Q: What does DD-r2SCANH give for Bi$_2$Si$_2$O$_7$ (C2/m) (+0.5% isotropic strain within the (001) plane)?
A: The calculated minimum direct band gap is 4.314 eV.

Task: estimate the GW (G₀W₀@PBEsol) result for BeO (P42/mnm) (-1% biaxial strain in the (001) plane).
Answer: calculated minimum direct band gap 10.11 eV
Experiment gives unstrained BeO (wurtzite, P63mc) a band gap of 10.6 eV.

Q: What does HSE06 hybrid DFT give for HgGa4As4S (R3m) (+2.4% biaxial strain in the (10-10) plane, other dimensions held)?
A: The calculated minimum direct band gap is 0.705 eV, the E$_{strain}$ is 13.53 meV per atom and the average in-plane normal stress (+ tensile, − compressive) is 3.784 GPa.

Task: estimate the DD-r2SCANH result for anti-K2NiF4-type Ca$_4$As$_2$O (-1.5% isotropic strain within the (100) plane).
Answer: calculated minimum direct band gap 2.370 eV

Q: What does B1WC give for SiGe3N4O2 (P1) (+4.5% biaxial strain in the (001) plane)?
A: The calculated minimum direct band gap is 4.125 eV.

Q: What does DFT (PBEsol) give for Ga2Se3 (P61)?
A: The calculated minimum direct band gap is 0.875 eV.
Experiment gives Ga2Se3 (α, sphalerite, F-43m) a smallest direct gap of 2.1 eV.

Task: estimate the HSE06+D3 result for HfSe3 (P21/m) (-1.5% uniaxial strain along [010]).
Answer: calculated minimum direct band gap 1.209 eV, E$_{strain}$ 2.340 meV per atom and uniaxial stress (tension positive) -2.070 GPa

Q: What does HSE06 hybrid DFT give for Zn$_2$PbSTe$_2$ (Imm2)?
A: The calculated minimum direct band gap is 1.938 eV.

Task: estimate the WC result for Cs5AgAs2 (R-3m).
Answer: calculated minimum direct band gap 1.295 eV

Q: What does B3LYP give for Hf$_2$K$_2$O$_5$ (C2/m)?
A: The calculated minimum direct band gap is 5.502 eV and the median optical excitation energy is 11.16 eV.

Q: What does HSE06 hybrid DFT give for Ge$_5$H$_{10}$N$_2$Te$_2$ (C2/c) (pressure: 6 GPa)?
A: The calculated minimum direct band gap is 2.702 eV.

Q: What does DD-r2SCANH give for GaMgSiN$_3$ (Cc)?
A: The calculated minimum direct band gap is 5.816 eV and the median optical excitation energy is 10.98 eV.